Computed values

At the DFT-PBE level, ZrMoPd6 (space group Pmm2, no. 25) (using the ZrMoNi6 cell parameters) shows an average nearest-neighbor distance of 2.556 angstrom and a mean distance d_avg of the 12 nearest atoms from the Pd site of 2.607 angstrom.

According to DFT-PBE, SnSi3 (space group R3m, no. 160) (using the GeSi3 cell parameters) has an average nearest-neighbor distance of 2.341 angstrom and a mean distance d_avg of the 4 nearest atoms from the Sn site of 2.473 angstrom.

As measured, GaAs (P63mc) has a = 3.989, c = 6.564 Å (powder). According to DFT-PBE, wurtzite GaAs has an average nearest-neighbor distance of 2.487 angstrom, a unit-cell parameter a of 4.053 angstrom, a c-axis length of 6.679 angstrom and a mean distance d_avg of the 4 nearest atoms from the As site of 2.490 angstrom.

According to DFT-r2SCAN, SnSi6C7 (space group R3m, no. 160) (biaxially strained by +2% in the (0001) plane, cell otherwise fixed) has an average nearest-neighbor distance of 1.904 angstrom, a distance from carbon to the closest atom in its first coordination shell of 1.847 angstrom and a longest C–neighbour distance in the first coordination sphere of 2.064 angstrom.

At the DFT (LDA) level, TiS (space group P63/mmc, no. 194) (biaxially strained by +2.25% in the (0001) plane, cell otherwise fixed) shows an average nearest-neighbor distance of 2.460 angstrom, a distance from titanium to the closest atom in its first coordination shell of 2.460 angstrom and a longest Ti–neighbour distance in the first coordination sphere of 2.460 angstrom.

At the DFT-PBE level, InAlAsSb (space group Pmm2, no. 25) (using the InGaAsSb cell parameters) shows an average nearest-neighbor distance of 2.623 angstrom and a mean distance d_avg of the 4 nearest atoms from the Al site of 2.619 angstrom.

At the DFT-r2SCAN level, szomolnokite (H2FeSO5) (space group C2/c) (+0.75% shear strain between [100] and [010]) (remark: not the ground state) shows an average nearest-neighbor distance of 1.375 angstrom, a distance from oxygen to the closest atom in its first coordination shell of 0.986 angstrom and a longest O–neighbour distance in the first coordination sphere of 1.765 angstrom.

At the DFT-r2SCAN level, Cd3SeTe2 (space group P3m1, no. 156) (uniaxially strained by +2% along [0001], zero transverse strain) shows an average nearest-neighbor distance of 2.766 angstrom, a distance from tellurium to the closest atom in its first coordination shell of 2.827 angstrom and a longest Te–neighbour distance in the first coordination sphere of 2.876 angstrom.

At the DFT-PBE level, ω-WB2 (biaxially strained by +1% in the (10-10) plane, cell otherwise fixed) shows an average nearest-neighbor distance of 1.948 angstrom, a distance from boron to the closest atom in its first coordination shell of 1.744 angstrom and a longest B–neighbour distance in the first coordination sphere of 1.868 angstrom.

According to DFT-PBE, HfZrTi2O8 (space group Pm) (+3% shear strain between [100] and [010]) has an average nearest-neighbor distance of 1.897 angstrom, a distance from oxygen to the closest atom in its first coordination shell of 1.799 angstrom and a longest O–neighbour distance in the first coordination sphere of 2.189 angstrom.

At the rev-vdW-DF2 level, IF3 (space group Cmc21, no. 36) (+3% shear deformation between [001] and [010]) shows an average nearest-neighbor distance of 2.018 angstrom, a distance from fluorine to the closest atom in its first coordination shell of 1.942 angstrom and a longest F–neighbour distance in the first coordination sphere of 2.262 angstrom.

According to DFT-r2SCAN, SnSi11 (space group P3m1, no. 156) (using the GeSi11 cell parameters) has an average nearest-neighbor distance of 2.345 angstrom and a mean distance d_avg of the 4 nearest atoms from the Sn site of 2.486 angstrom.

According to DFT-PBE, purple plague (AuAl2) (space group Fm-3m) (+1.6% uniaxial strain along [001], other dimensions held) has an average nearest-neighbor distance of 2.637 angstrom, a distance from aluminum to the closest atom in its first coordination shell of 2.637 angstrom and a longest Al–neighbour distance in the first coordination sphere of 2.637 angstrom.

According to DFT-PBEsol, LiAg7O4 (space group C2/m, no. 12) (biaxially strained by +3% in the (100) plane, cell otherwise fixed) has an average nearest-neighbor distance of 2.015 angstrom, a distance from silver to the closest atom in its first coordination shell of 2.063 angstrom and a longest Ag–neighbour distance in the first coordination sphere of 2.095 angstrom.

According to DFT-PBEsol, BaSr3F8 (space group R-3m) (+1% biaxial strain in the (0001) plane, other dimensions held) has an average nearest-neighbor distance of 2.508 angstrom, a distance from strontium to the closest atom in its first coordination shell of 2.480 angstrom and a longest Sr–neighbour distance in the first coordination sphere of 2.550 angstrom.

At the DFT-PBE level, Sc2CO (space group P3m1, no. 156) (using the Ga2CO cell parameters) shows an average nearest-neighbor distance of 2.002 angstrom and a mean distance d_avg of the 4 nearest atoms from the Sc site of 2.027 angstrom.

At the DFT-PBE level, Sn3Si2C3 (space group Amm2, no. 38) (using the Ge3Si2C3 cell parameters) shows an average nearest-neighbor distance of 1.899 angstrom and a mean distance d_avg of the 2 nearest atoms from the Sn site of 2.132 angstrom.

At the DFT-PBE level, W3CrO12 (space group Pmmm, no. 47) (using the W3MoO12 cell parameters) (remark: doubtful) shows an average nearest-neighbor distance of 1.900 angstrom and a mean distance d_avg of the 6 nearest atoms from the Cr site of 1.872 angstrom.

At the DFT-PBEsol level, CsCl-type HfCo (using the HfRu cell parameters) shows an average nearest-neighbor distance of 2.774 angstrom and a mean distance d_avg of the 8 nearest atoms from the Co site of 2.774 angstrom.

According to DFT-PBE, a 2D sheet of Sn2SSe (uniaxial ε = -1.2% along the shortest lattice translation) has an average nearest-neighbor distance of 2.649 angstrom, a separation of the outermost nuclei along the surface normal of 2.764 angstrom, a distance from sulfur to the closest atom in its first coordination shell of 2.590 angstrom, a longest S–neighbour distance in the first coordination sphere of 2.590 angstrom and a transverse in-plane strain ε_trans of 0.635 %.

According to DFT-PBEsol, HfZr3Si4 (space group Pm) (+3.6% shear strain between [100] and [010]) has an average nearest-neighbor distance of 2.553 angstrom, a distance from zirconium to the closest atom in its first coordination shell of 2.690 angstrom and a longest Zr–neighbour distance in the first coordination sphere of 2.901 angstrom.

According to DFT-PBE, GaAlN2 (space group P3m1, no. 156) (biaxially strained by +2.25% in the (0001) plane, cell otherwise fixed) has an average nearest-neighbor distance of 1.946 angstrom, a distance from gallium to the closest atom in its first coordination shell of 1.984 angstrom and a longest Ga–neighbour distance in the first coordination sphere of 2.001 angstrom.

At the DFT-PBEsol level, PbFe2SnO6 (space group R3) (-2.4% uniaxial strain along [0001], other dimensions held) shows an average nearest-neighbor distance of 1.999 angstrom, a distance from lead to the closest atom in its first coordination shell of 2.401 angstrom and a longest Pb–neighbour distance in the first coordination sphere of 2.575 angstrom.

According to DFT-PBEsol, Cd5Se2Te3 (space group I-4m2, no. 119) (+3.6% shear deformation between [110] and [001]) has an average nearest-neighbor distance of 2.712 angstrom, a distance from tellurium to the closest atom in its first coordination shell of 2.783 angstrom and a longest Te–neighbour distance in the first coordination sphere of 2.801 angstrom.

At the DFT-PBEsol level, BaMoS3 (space group P63/mmc, no. 194) (biaxially strained by +1.6% in the (11-20) plane, cell otherwise fixed) shows an average nearest-neighbor distance of 2.610 angstrom, a distance from sulfur to the closest atom in its first coordination shell of 2.431 angstrom and a longest S–neighbour distance in the first coordination sphere of 2.436 angstrom.

According to PBE+D3(BJ), NbWSSe3 (space group P3m1, no. 156) (biaxially strained by -3% in the (0001) plane, cell otherwise fixed) has an average nearest-neighbor distance of 2.503 angstrom, a distance from niobium to the closest atom in its first coordination shell of 2.555 angstrom and a longest Nb–neighbour distance in the first coordination sphere of 2.558 angstrom.

At the DFT-PBEsol level, CoCuGeSi (space group Pm, no. 6) (uniaxially strained by +1.6% along [010], zero transverse strain) shows an average nearest-neighbor distance of 2.318 angstrom, a distance from germanium to the closest atom in its first coordination shell of 2.321 angstrom and a longest Ge–neighbour distance in the first coordination sphere of 2.788 angstrom.

At the DFT-PBE level, HfGeSi2O8 (space group I-4m2) (on the lattice of HfZrSi2O8) shows an average nearest-neighbor distance of 1.739 angstrom and a mean distance d_avg of the 8 nearest atoms from the Ge site of 2.185 angstrom.

At the DFT-PBEsol level, Cd2SSe (space group P3m1) (+1.5% uniaxial strain along [0001], other dimensions held) shows an average nearest-neighbor distance of 2.561 angstrom, a distance from cadmium to the closest atom in its first coordination shell of 2.536 angstrom and a longest Cd–neighbour distance in the first coordination sphere of 2.653 angstrom.

According to DFT-r2SCAN, a 2D sheet of ZrPtS2Se2 has an average nearest-neighbor distance of 2.470 angstrom, a separation of the outermost nuclei along the surface normal of 3.187 angstrom, a unit-cell parameter a of 3.675 angstrom, a cell parameter along the b axis of 6.104 angstrom and a mean distance d_avg of the 6 nearest atoms from the Zr site of 2.631 angstrom.

According to DFT-PBE, HfO2 (space group I41/amd) (on the lattice of TiO2) has an average nearest-neighbor distance of 1.940 angstrom and a mean distance d_avg of the 6 nearest atoms from the Hf site of 1.974 angstrom.

At the DFT-PBEsol level, Ga6PN5 (space group P31m) (+1.5% biaxial strain in the (0001) plane, other dimensions held) shows an average nearest-neighbor distance of 2.000 angstrom, a distance from phosphorus to the closest atom in its first coordination shell of 2.292 angstrom and a longest P–neighbour distance in the first coordination sphere of 2.309 angstrom.